{"compound": "HfMnSi", "space_group": "Pnma, no. 62", "method": "DFT-PBE", "E_f [eV per atom]": -0.7}
{"compound": "Si2HfCN2", "space_group": "P3m1", "method": "DFT-PBE", "E_f [eV per atom]": -0.4}
{"compound": "MnSb2F8", "space_group": "P21/c, no. 14", "method": "PBE+U", "E_f [eV per atom]": -2.7}
{"compound": "LiMnO2", "space_group": "P-1, no. 2", "method": "DFT (r2SCAN)", "remark": "doubtful: it includes the strain energy of another functional's geometry", "E_f [eV per atom]": -2.2, "measured": "LiMnO2 (Pmmn): formation enthalpy -839.4 kJ/mol (powder, 300 K)"}
{"compound": "Zr6IrNi6Al16", "space_group": "Fm-3m, no. 225", "method": "DFT-PBE", "E_f [eV per atom]": -0.7}
{"compound": "Ca3Ag2", "space_group": "P4/mbm, no. 127", "method": "DFT-PBE", "E_f [eV per atom]": -0.3}
{"compound": "Sc4CdSnC2", "space_group": "P-6m2, no. 187", "method": "TPSS", "remark": "doubtful: it includes the strain energy of another functional's geometry", "E_f [eV per atom]": -0.6}
{"compound": "Sr2HfSnO6", "space_group": "Fm-3m", "method": "DFT (r2SCAN)", "remark": "doubtful: it includes the strain energy of another functional's geometry", "E_f [eV per atom]": -3.1}